spinel iron orthogermanate, DFT+U geometry obtained with the r2SCAN functional by CAM-B3LYP → calculated Eg 5.62 eV; vs expt.: optical gap 2.3 eV (spinel, single crystal, approximate, optical absorption edge)
Rb3Pa2O5F2 in I4/mmm by HSE06 → calculated Eg 0.13 eV
Rb3Na2US6 in C2/m by HSE06 → calculated Eg 0.20 eV
Ba2V4Te3O18 in C2/c, on the r2SCAN structure by evGW0 → calculated Eg 5.17 eV
sodium hexatitanate in C2/m, single point on the r2SCAN geometry by G0W0 from HSE06 → calculated Eg 5.18 eV; vs expt.: band gap 3.5 eV (powder)
GeNbSe4 in P2_1 by HSE06 → calculated Eg 1.28 eV
CuSiAsS in R3m by GW (G0W0 from r2SCAN) → calculated Eg 1.12 eV
K2Ce(PO4)2 in I4_1/amd, single point on the r2SCAN geometry by HLE17 → calculated Eg 1.19 eV; vs expt.: K2Ce(PO4)2 (P21/c): band gap 2.46 eV (optical absorption)